Computed values

monoclinic Ca6SiGe5 (space group No. 5) was studied in SevenNet-l3i5 (machine-learned potential), where its formation energy equals -0.64 eV per atom.
orthorhombic CoCr5 (space group No. 65) was studied in r2SCAN meta-GGA (remark: doubtful), where its magnetic moment equals 0.53 μB per atom.
trigonal H2Ca2O3 (space group No. 164) (+1.6% [11-20] uniaxial strain) was studied in ωB97X, where its onset of strong absorption (10 per μm) equals 11.02 eV, its reflectance at 589 nm equals 4.036 %, its refractive index at 589 nm equals 1.503, its extinction coefficient at 589 nm equals 0.000, its refractive index at 193 nm equals 1.568 and its extinction coefficient at 193 nm equals 0.000.
Within PET-OMat-S (machine-learned potential), V9W4 (space group R-3m) is found to have a volume of 14.3 Å³ per atom.
orthorhombic gallium sesquioxide (space group No. 61) was studied in DFT (PBEsol), where its calculated band gap equals 2.53 eV. Experimentally, Ga2O3 (C2/m) has a band gap of 4.87 eV (single crystal).
Within GW (G0W0@PBE), naquite (iron monosilicide) (pressure: 12 GPa) (remark: doubtful) is found to have a calculated band gap of 0.25 eV. In experiments on FeSi (cubic B20, P213) at ambient pressure, the band gap is 0.07 eV (single crystal, infrared reflectivity).
rutile VO2 (space group P42/mnm) (+0.75% uniaxial strain along [110]) was studied in r2SCAN meta-GGA, where its mean transverse strain equals -0.113 %.
monoclinic ordered Ba0.5Ca0.5N2 (space group No. 5) (+4.5% shear, axes [001] and [010]) was studied in r2SCAN meta-GGA, where its density of states within about 0.2 eV of the Fermi level equals 0.444 states/eV per atom, its energy relative to the unstrained cell equals 3.638 meV/atom and its shear stress equals 1.626 GPa.